Computed values

We ran DFT (r2SCAN) on FrK₂Ag₂AuBi₂ (space group C2/m, monoclinic) and found that its mean atomic volume is 34 Å3/atom. When PtNi8 (space group I4/mmm) is calculated with SevenNet-l3i5 (machine-learned potential), the mean atomic volume is 11 Å3/atom. When Nb2VS6 (space group P-31m) is calculated with r2SCAN+D3(BJ), the mean atomic volume is 19 Å3/atom. We ran AM05 on AgSnSb (space group F4̄3m, cubic) and found that its mean atomic volume is 25 Å3/atom. When Mo₄Cr₉ (space group R3̄m, rhombohedral) is calculated with DFT (r2SCAN), the mean atomic volume is 13 Å3/atom. When Sr₅Mg (space group P6̄2m, hexagonal) is calculated with PET-OMat-S (machine-learned potential), the mean atomic volume is 48 Å3/atom. When NbW4 (space group C2/m) is calculated with DFT (PBEsol), the mean atomic volume is 16 Å3/atom. We ran DFT (r2SCAN) on Y₅PtAu₄ (space group P4/mmm, tetragonal) and found that its mean atomic volume is 23 Å3/atom. We ran DFT (PBEsol) on GeTe (space group P4/m, tetragonal) and found that its mean atomic volume is 31 Å3/atom. Experiment gives GeTe (Fm-3m) a volume of 26.81 Å³/atom (diffraction). When V₂WMo₂ (space group R3̄m, rhombohedral) is calculated with DFT (PBEsol), the mean atomic volume is 14 Å3/atom. When CaNi₃Ag₂ (space group Cmmm, orthorhombic) is calculated with DFT (PBEsol), the mean atomic volume is 16 Å3/atom. When Zr6FeSn2 (space group P-62m) is calculated with GAM, the mean atomic volume is 21 Å3/atom. When La₂PtAl (space group R3m, rhombohedral) is calculated with r2SCAN+rVV10, the mean atomic volume is 25 Å3/atom. We ran PET-OMAD-S (machine-learned potential) on CaCuPtGe₂ (space group I4̄m2, tetragonal) and found that its mean atomic volume is 18 Å3/atom. We ran DFT (r2SCAN) on RuNi4 (space group Immm) and found that its mean atomic volume is 11 Å3/atom. We ran DFT (PBEsol) on FeCoPd2As2 (space group P-4m2) and found that its mean atomic volume is 13 Å3/atom.